10H-SiC (space group No. 156) was studied in PBEsol (remark: without LO-TO splitting), where its highest zone-center phonon equals 942 cm-1. As measured, SiC (3-layer polytype, F-43m) has a highest zone-centre phonon of 795 cm⁻¹ (Raman). Ti₂Zr₂HfN₅ (space group No. 166) was studied in r²SCAN, where its density of states within about 0.2 eV of the Fermi level equals 0.364 states/eV per atom. WSSe (space group No. 8) (+1.6% biaxial strain in the (100) plane) was studied in GFN1-xTB (tight binding), where its electron effective mass equals 0.60 m_e. ordered Ba₀.₇₅Ca₀.₂₅ (space group No. 225) was studied in PBEsol, where its formation energy equals 0.01 eV/atom. CdMg3S3Te (space group P3m1) (+1% biaxial strain in the (0001) plane) was studied in PBEsol, where its electron effective mass equals 0.20 m_e. Fe2PtPdNi8 (space group Pm) (-1.5% uniaxial strain along [001]) was studied in PBE, where its volume equals 11.9 Å³/atom. ordered ZnS₀.₈₇₅Se₀.₁₂₅ (space group No. 156) (at 10 GPa) was studied in PBEsol, where its lattice constant a equals 3.681 Å, its lattice constant c equals 24.12 Å, its density equals 4.848 g/cm³, its mean distance to the nearest neighbour equals 2.249 Å, its shortest distance from Se to its first shell of neighbours equals 2.321 Å and its longest distance from Se to its first shell of neighbours equals 2.347 Å. Within PBEsol, CoLa₂O₄ (space group No. 139) (+2.4% biaxial strain in the (001) plane) is found to have a strain normal to the (001) plane of -1.940 %.